Simulation summary

| Formula | Space group | Functional | Remark | Volume [Å³ per atom] | measured |
|---|---|---|---|---|---|
| MoSiC2 | P63mc | PET-OMAD-S (machine-learned potential) | - | 11 | - |
| LiZnP | F$\bar{4}$3m, cubic | GGA-PBE | - | 16 | volume 16.08 Å³/atom (diffraction) |
| Na4Se5S | Cm | r2SCAN+rVV10 | - | 24 | - |
| InAl$_2$P$_2$As | Imm2, orthorhombic | GGA-PBEsol | - | 23 | - |
| MnSnO$_3$ | R3c, rhombohedral | GGA-PBEsol | not the ground state | 12 | MnSnO3 (R-3): volume 12.02 Å³/atom (diffraction) |
| Sc3Al2N5 | Immm | MACE-MPA-0 (machine-learned potential) | - | 10 | - |
| ordered Ge$_{0.25}$Si$_{0.75}$ | C2, monoclinic | PET-MAD-S 1.6 (machine-learned potential) | - | 19 | - |
| Bi$_2$Te$_3$ | R$\bar{3}$m, rhombohedral | PBEsol+D3 | - | 33 | volume 33.95 Å³/atom (diffraction) |
| GaB5As6 | Cm | GGA-PBE | - | 15 | - |
| CuAgGa$_2$Se$_4$ | I$\bar{4}$, tetragonal | GGA-PBE | - | 24 | - |
| TeSe3 | Im-3m | GGA-PBEsol | - | 24 | - |
| chalcopyrite AgInS$_2$ | - | DFT-LDA | - | 23 | volume 24.16 Å³/atom (diffraction) |